Cu2ZrO4 (I41/a) by HSE06 -> mean atomic volume 10 Å³ per atom
NbP₂Tc (No. 187) by r2SCAN -> shear modulus of elasticity 106 GPa, tensile modulus 273 GPa
alpha-GeTe (No. 160) by vdW-DF-cx -> mean atomic volume 27 Å³ per atom [measured: GeTe (Fm-3m): volume = 27.27 Å³/atom (diffraction)]
Au₇Fe₂Nb (No. 12) by r2SCAN -> crystal density 15.85 g/cm³, energy relative to the most stable decomposition products 59 meV/atom, atomization energy per atom 3.96 eV/atom, DOS at EF 0.40 per eV per atom